Computed values

With HSEsol, we obtain for double half-Heusler Ti2FeNiSb2 a largest atomic magnetic moment of 2.03 μB and a magnetic polarization J of 0.00 T.
Calculations on WMoS4 in P-6m2 (temperature: 300) with r²SCAN+rVV10 yield a LTC in the direction of easiest heat flow at 300 K from the phonon Boltzmann equation at the r2SCAN level of 141.77 W/m·K, a κL (avg., isotopically pure, 300 K, r2SCAN-BTE) of 120.28 W/m·K, a proportion of heat-carrying phonon scattering due to four-phonon interactions in an r2SCAN BTE calculation at 300 K of 3.6 %, a phonon mean-free-path at a normalised accumulated thermal conductivity of 0.5 at 300 K (Peierls–Boltzmann equation, r²SCAN) of 268.6 nm, a κph,a (300 K, r2SCAN BTE) of 141.77 W/m·K and a r2SCAN lattice thermal conductivity κL in the b direction at 300 K from the phonon Boltzmann equation of 141.77 W/m·K.
Calculations on LiCaCuSiS4 in P3_1, #144 with DFT (r2SCAN) yield a magnetic moment of 0.0 μB/atom.
With r²SCAN+rVV10, we obtain for LiVO3 (lithium metavanadate) in R-3, #148 a ΔHf of -2.6 eV per atom.
With DFT (r2SCAN), we obtain for a (11-1)-oriented Y2B5 surface in P2_1/c, #14 a γ_surf of 1.6 J m⁻².
With DFT (r2SCAN), we obtain for Ca2AgO3 in C2/c, #15 a ρ_calc of 4.85 g/cm³, a formation energy with respect to competing phases of 29 meV/atom and a cohesive energy of the solid of 4.79 eV per atom.
Calculations on CdSiO3 (cadmium metasilicate) in I4_1/a, #88 with hybrid DFT (HSE06) yield a computed bandgap energy of 4.3 eV. Measurements on CdSiO3 (P21/c) find a band gap of 5.1 eV (powder, 10 K, synchrotron UV-VUV luminescence excitation edge).
Calculations on TlCuTe2 in P-4m2, #115 (temperature: 300) with Boltzmann equation in PET-MAD, on a structure that the potential relaxed and DFT didn't yield an off-diagonal share of the lattice thermal conductivity at 300 K in an MLIP-based BTE calculation of 0.83 %, a fractional four-phonon scattering rate Γ4/Γ_tot of heat-carrying phonons at 300 K from the Boltzmann transport equation (BTE) using an ML interatomic potential of 17.8 %, a Λ50 at 300 K (phonon BTE, MLIP) of 71.2 nm, a phonon thermal conductivity along a at 300 K from the BTE with MLIP force constants of 5.77 W/m·K, a bb component of the lattice thermal conductivity tensor at 300 K (BTE with MLIP force constants) of 5.77 W/m·K and a lattice contribution to the c-axis thermal conductivity at 300 K from Boltzmann transport theory with a machine learning potential (MLP) of 4.10 W/m·K.